Simulation summary

zinc-blende TiC (F-43m) by PBEsol → incompressibility 174 GPa; vs lab value: TiC (NaCl structure, Fm-3m): bulk modulus = 242 GPa (from elastic constants)
merenskyite (PdTe2) by PBEsol → V/N 23.9 Å³/atom; vs lab value: volume = 23.90 Å³/atom (113 K, diffraction)
Au (Fm-3m) by r²SCAN → incompressibility 154 GPa; vs lab value: bulk modulus = 167 GPa
GaBAs2 (P-4m2), -1% biaxial strain in the (001) plane by PBEsol → V/N 17.7 Å³/atom
AlBP2 (R3m), uniaxial [0001] strain of +1.6% by HSE06@PBE → calculated direct band gap 2.369 eV
hawleyite (CdS), at p = 2 GPa by PET-OMAD-S (machine-learned potential) → incompressibility 69 GPa; vs lab value: CdS (wurtzite, P63mc) at ambient pressure: bulk modulus = 62 GPa (298 K)
hcp Ti by rSCAN → calculated VBM–CBM gap 0.00 eV; vs lab value: band gap = 0 eV (a metal, no gap)
CSiTi (Cmmm) by PBEsol → crystallographic density D_x 4.223 g/cm³, average nearest-neighbour interatomic distance 1.964 Å, lattice parameter a 6.490 Å, unit-cell parameter b 7.092 Å, lattice parameter c 3.006 Å, Si-site bond length averaged over the 3 nearest neighbours 1.979 Å